{"compound": "Mg₄NdTe₅", "space_group": "P6̄m2", "method": "r2SCAN+rVV10", "remark": "4f moments left out; the magnetic order is undecided", "maximum local magnetic moment [μB]": 0.35, "μ_0M_s [T]": 0.04, "absolute DOS spin polarization at E_F [%]": 8, "min(E_non-FM) − E_FM [meV per magnetic atom]": 0.0}
{"compound": "ScErSb", "space_group": "P4/nmm", "method": "GGA-PBE", "remark": "4f moments left out", "maximum local magnetic moment [μB]": 0.23, "μ_0M_s [T]": 0.04, "absolute DOS spin polarization at E_F [%]": 22, "min(E_non-FM) − E_FM [meV per magnetic atom]": 1}
{"compound": "Cr₂F₅", "space_group": "C2/m", "method": "r2SCAN+U", "maximum local magnetic moment [μB]": 2.91, "μ_0M_s [T]": 0.00, "min(E_non-FM) − E_FM [meV per magnetic atom]": -75, "observed": "Cr2F5 (C2/c): ordered moment 2.66 μB (for Cr, 2 K, neutron powder diffraction)"}
{"compound": "NiSeO4·H2O", "space_group": "C2/c", "method": "r2SCAN+U+rVV10", "maximum local magnetic moment [μB]": 1.72, "μ_0M_s [T]": 0.00, "min(E_non-FM) − E_FM [meV per magnetic atom]": -2}
{"compound": "ZnFeRbAs₂", "space_group": "P4₂/mmc", "method": "r2SCAN+rVV10", "maximum local magnetic moment [μB]": 3.25, "μ_0M_s [T]": 0.00, "min(E_non-FM) − E_FM [meV per magnetic atom]": -397}
{"compound": "Cu₉O₈", "space_group": "P1̄", "method": "r²SCAN", "maximum local magnetic moment [μB]": 0.59, "μ_0M_s [T]": 0.00}
{"compound": "Th₂OCl", "space_group": "P4/nmm", "method": "r2SCAN+rVV10", "maximum local magnetic moment [μB]": 0.17, "μ_0M_s [T]": 0.00, "absolute DOS spin polarization at E_F [%]": 0.0, "min(E_non-FM) − E_FM [meV per magnetic atom]": -22.5}
{"compound": "Ta₂Mn₄O₉", "space_group": "Cc", "method": "r²SCAN", "maximum local magnetic moment [μB]": 4.09, "μ_0M_s [T]": 0.00, "min(E_non-FM) − E_FM [meV per magnetic atom]": -53, "observed": "Ta2Mn4O9 (trigonal corundum-derived, P-3c1): ordered moment 4.8 μB (for Mn, 1 K, powder neutron diffraction)"}